Calculated properties

Calculations on HfSnGe₂O₈ (No. 35) (-1.2% (010) biaxial strain) with DFT-PBEsol yield a hole mass (harmonic mean over directions) of 1.633 m_e, an energy relative to the unstrained cell of 6.341 meV/atom and a mean in-plane stress, positive in tension of -7.557 GPa.
Calculations on WMo2N3 (C2/m) with PET-MAD-S 1.6 (machine-learned potential) yield a bulk modulus of 311 GPa.
Calculations on MgZn₄O₅ (No. 82) (+2% equibiaxial strain in (001), other strain components zero) with rigid-ion Morse (force field) yield an energy relative to the unstrained cell of 8.294 meV/atom and a mean in-plane stress, positive in tension of 5.387 GPa.
Calculations on SnMo₃S₈ (No. 187) with PBE+D3(BJ) yield a density of 5.004 g/cm³, a mean distance to the nearest neighbour of 2.447 Å, a lattice constant a of 3.258 Å, a lattice constant c of 23.93 Å and a mean distance from the Sn site to its 6 nearest neighbours of 2.512 Å.
Calculations on NiBN₂ (No. 187) with rVV10 yield a density of 3.469 g/cm³, a mean distance to the nearest neighbour of 1.648 Å, a lattice constant a of 2.855 Å and a mean distance from the Ni site to its 3 nearest neighbours of 1.648 Å.
With PET-MAD-S 1.6 (machine-learned potential), we obtain for wurtzite AlN (No. 186) an elastic constant C44 of 117.8 GPa, a Poisson's ratio (Hill average) of 0.231, a Vickers hardness (empirical estimate) of 19.10 GPa, a longitudinal speed of sound in a polycrystal of 10.51 km/s, a transverse speed of sound in a polycrystal of 6.219 km/s and an elastic Debye temperature of 939.5 K. When it is measured, the C44 is 120 GPa (wurtzite, 300 K), the Poisson's ratio is 0.25 (hexagonal, ceramic), the Knoop hardness is 1200 kgf/mm² (wurtzite, 300 K), the longitudinal speed of sound is 11 km/s, the transverse speed of sound is 6.396 km/s (single crystal, average of measured single-crystal elastic constants) and the Debye temperature is 988 K (300 K).
With DFT-PBE, we obtain for HfCrW (No. 74) a density of states within about 0.2 eV of the Fermi level of 0.528 states/eV per atom.
With DFT-PBEsol, we obtain for ZrNb₃Si₂Ge₂ (No. 25) (+1.6% equibiaxial strain in (001), other strain components zero) a mean distance to the nearest neighbour of 2.671 Å, a shortest distance from Nb to its first shell of neighbours of 2.651 Å and a longest distance from Nb to its first shell of neighbours of 3.252 Å.
With revPBE, we obtain for Pt₁₀Tl₂AsP (No. 47) a density of states within about 0.4 eV of the Fermi level of 0.242 states/eV per atom.
Calculations on PX-phase PbTiO₃ (+1.5% (001) biaxial strain) with DFT-PBE yield an energy relative to the unstrained cell of 1.613 meV/atom and a mean in-plane stress, positive in tension of 1.099 GPa.
Calculations on SrHfNi₂Sb₂ (No. 160) with SevenNet-0 (machine-learned potential) yield a volume of 23.0 Å³/atom.
With PBEsol+D3(BJ), we obtain for Cu2SeBr2 (Pmmm) (at 4 GPa) a density of states within about 0.2 eV of the Fermi level of 0.781 states/eV per atom.
Calculations on Sm₂TiAlO₆ (No. 148) with DFT-PBE yield an energy of formation of -3.19 eV/atom.
With DFT-PBEsol, we obtain for ZrWO₅ (No. 107) (pressurized to 10 GPa) a lattice constant a of 5.333 Å, a density of 4.867 g/cm³, a mean distance to the nearest neighbour of 1.835 Å, a shortest distance from O to its first shell of neighbours of 1.765 Å, a longest distance from O to its first shell of neighbours of 1.987 Å and a change in volume of -11.18 %.
With LAK, we obtain for GeSi₄C₅ (No. 160) (remark: doubtful: it includes the strain energy of another functional's geometry) an energy of formation of -0.15 eV/atom.
Calculations on GeSi₃O₈ (No. 65) (-1.5% (010) biaxial strain) with PET-MAD-S 1.6 (machine-learned potential) yield an energy relative to the unstrained cell of 9.832 meV/atom and a mean in-plane stress, positive in tension of -13.27 GPa.